First-principles data

1. TaNiGe (Pnma), (010) facet, film 3.7 angstroms in thickness: r2SCAN+rVV10 density of electronic states g(E) within roughly 0.2 eV on either side of the Fermi level 0.873 states/eV per atom
2. Mn2Sn3O8 (C2/m), (110) facet, film 10.5 angstroms in thickness: HSE12s (remark: doubtful: this k-mesh is coarse for a metal) electron affinity χ 4.7 eV
3. Li2CdGeS4 (Pmn21), (110) surface, 10.2 Å film: DFT (LDA) (remark: doubtful: it includes the strain energy of another functional's geometry) surface formation energy 0.4 J m-2
4. Ga4AlP5 (R3m), (11-20) surface, 7.7 Å film: DFT (r2SCAN) electron affinity χ 4.1 eV
5. MgSc2B6, (10-10)-cut slab, ~14 Å thick ({11-20} of the parent hexagonal lattice), outermost Sc replaced by Y: DFT-PBEsol density of electronic states g(E) within roughly 0.2 eV on either side of the Fermi level 0.233 states/eV per atom
6. Ge3Si2C (P3m1), (11-20) surface, 7.3 Å film: hybrid DFT (HSE06) ionization potential 4.8 eV
7. CoNi2 (P-3m1), (0001) facet, film 18.0 angstroms in thickness: PBEsol+SOC electron work function 5.0 eV
8. ZrIr6Al5 (Cmmm): DFT (r2SCAN) theoretical E_gap 0.0 eV
9. Nb2MoZn (P4/mmm), (110) facet, film 4.6 angstroms in thickness: optB86b-vdW density of electronic states g(E) within roughly 0.2 eV on either side of the Fermi level 1.469 states/eV per atom
10. NbW3Se5Te3 (P1): rMS-RPBEl density of electronic states g(E) within roughly 0.4 eV on either side of the Fermi level 0.437 states/eV per atom
11. Co2PtNi2Al5 (P4/mmm): MACE-MPA-0 (machine-learned potential) Hill-averaged shear modulus G_H 71.27 GPa, Young's modulus E in the Hill approximation 189.3 GPa, C11 245.9 GPa, C12 147.4 GPa, C13 162.5 GPa, C33 216.2 GPa
12. D0a MoNi3: DFT (r2SCAN) average volume per atom 12 Å³/atom; vs expt.: volume = 11.90 Å³/atom (diffraction)
13. CuAl2AsSe2 (I-4m2), (100) surface, 7.9 Å film: DFT-PBEsol electron work function 4.5 eV
14. MgScTaO5 (Amm2), N-on-O substitution (NO) (site 2 of 6), sublattice concentration 1/30: r2SCAN+rVV10 theoretical max. energy gap near E_F 2.770 eV, theoretical HOMO-LUMO energy gap ΔE_HL 1.139 eV
15. dimanganese arsenide, (110)-cut slab, roughly 8 Å in thickness, outermost Mn sites occupied by Cu: HISS density of electronic states g(E) within roughly 0.2 eV on either side of the Fermi level 0.170 states/eV per atom, spin polarization around the Fermi energy 71.43 %, maximum site-projected spin moment 4.157 Bohr magnetons
16. CsCNSe (Pnma), (010) surface, 15.9 Å film: hybrid DFT (HSE06) ionization potential 5.8 eV
17. La4PtNi3 (Pmm2): SOGGA theoretical E_gap 0.0 eV
18. stannite CZTSe: hybrid DFT (HSE06) (remark: doubtful) theoretical max. energy gap near E_F 0.714 eV; vs expt.: Cu2ZnSnSe4 (I-4): band gap = 1.0 eV
19. ScRhPt2 (P4/mmm), Ta-on-Sc substitution (TaSc), sublattice concentration 1/8: DFT (r2SCAN) unit cell dimension a 3.919 Å, unit-cell parameter c 3.998 Å, average nearest-neighbor distance at the 12-coordinate dopant site 2.758 Å, volumetric strain based on volume per atom -0.302 %
20. Pt3In2 (P63/mmc), Si-on-In substitution (SiIn) (site 3 of 3), sublattice concentration 1/16: DFT (r2SCAN) ΔE_sub 0.2 eV
21. sodium tetrafluoroaluminate (Cmcm), (110) facet, film 10.6 angstroms in thickness: vdW-DF2 ionization potential 8.5 eV
22. In2Ga2P3As (P3m1), (11-20) surface, 8.0 Å film: r2SCAN+D3(BJ) ionization potential 5.5 eV
23. Sc2PdAu (P4/mmm), Hf-on-Sc substitution (HfSc), sublattice concentration 1/16: HSE12s density of electronic states g(E) within roughly 0.4 eV on either side of the Fermi level 0.533 states/eV per atom
24. L12 CrPt3 (Pm-3m): HISS density of electronic states g(E) within roughly 0.4 eV on either side of the Fermi level 0.824 states/eV per atom, spin polarization around the Fermi energy 43.95 %, maximum site-projected spin moment 3.594 Bohr magnetons; vs expt.: ordered moment = 2.88 μB (for Cr, polarized neutron diffraction)
25. ZrTaCo4 (F-43m): PBEsol+DMFT maximum PM-phase persistent d-shell moment 0.269 Bohr magnetons, maximum instantaneous local moment of a d shell 1.499 Bohr magnetons
26. BaSbAsO6 (P312), (11-20) surface, 7.7 Å film: DFT (r2SCAN) electron affinity χ 4.2 eV
27. La3Cu4P4O2 (I4/mmm), (101) facet, film 3.9 angstroms in thickness: N12 (remark: doubtful) electron work function 4.1 eV
28. K2NaCdF6 (I4/m), (100) surface, 9.0 Å film: DFT (r2SCAN) theoretical E_gap 0.0 eV
29. CsClF2 (Pnnm), (001) facet, film 9.7 angstroms in thickness: r2SCAN+D3(BJ)-ATM surface formation energy 0.2 J m-2
30. WMo3Cu2Al10 (Cmmm), neutral antisite W on the Mo sublattice (WMo) (next to 12 Al), 32-atom supercell: vdW-DF3-opt2 density of electronic states g(E) within roughly 0.4 eV on either side of the Fermi level 0.188 states/eV per atom
31. Ta8Ni (I4/mmm), (110) surface, 13.5 Å film: BEEF-vdW density of electronic states g(E) within roughly 0.2 eV on either side of the Fermi level 1.123 states/eV per atom
32. SiTe (Cmc21): r2SCAN+D4 average volume per atom 29 Å³/atom